Calculated properties

[PBEsol+DMFT at 600 K with a fixed double counting] Mn3Te4 [P-43m], double counting: fixed, bands: pbesol, kelvin: 600: magnetic ions' share of the states at the poorer edge of the gap by DMFT, taken as 0 if there is no gap or a wide band sets it = 0.00 %, mean lasting moment of the Mn atoms by DMFT = 4.03 μB
[DFT (r2SCAN)] δ-H2Ti: volume = 7.1 Å³ per atom; vs measured: volume 7.42 Å³/atom (diffraction)
[DFT (r2SCAN)] C2Mg19N8S2Te [P63/mmc, No. 194]: volume = 14.4 Å³ per atom
[DFT (r2SCAN)] Mn2Pt4ZnGa [P4/mmm]: bulk modulus = 188 GPa
[DFT (r2SCAN)] Mg4Cu3Zn11 [C2/m]: formation energy = -0.15 eV per atom
[DFT (r2SCAN)] Ge3N5Ti [P3m1, No. 156]: density = 5.39 g/cm³, energy above competing phases = 77 meV/atom, cohesive energy = 4.96 eV/atom, states at Fermi level = 0.08 per eV per atom
[r2SCAN+rVV10] Mo3Te5 [P-1, No. 2]: formation energy = -0.24 eV per atom
[r2SCAN+U] ZnMn3O4 [I-42m]: density = 4.74 g/cm³, energy above competing phases = 17 meV/atom
[DFT (r2SCAN)] Ti3W5Ir2 [P4/mmm]: magnetic moment = 0.00 μB per atom
[DFT (r2SCAN)] Fe4PaY [F-43m, No. 216]: magnetic moment = 1.08 μB per atom
[DFT (r2SCAN)] FePtSi2 [Pmc21, No. 26]: volume = 13.3 Å³ per atom
[r2SCAN+U] ZnSc2CrO6 [P1]: volume = 11.0 Å³ per atom